Ag2 Hg1 Se4 Sn1 (Pmn2_1) / HSEsol / atomic volume: 27 A^3/atom [observed: volume 27.13 Å³/atom (diffraction)]
Br6 Pb5 S2 (0 0 1) surface (C2/m) / r2SCAN+rVV10 / surface energy σ: 0.2 J/m²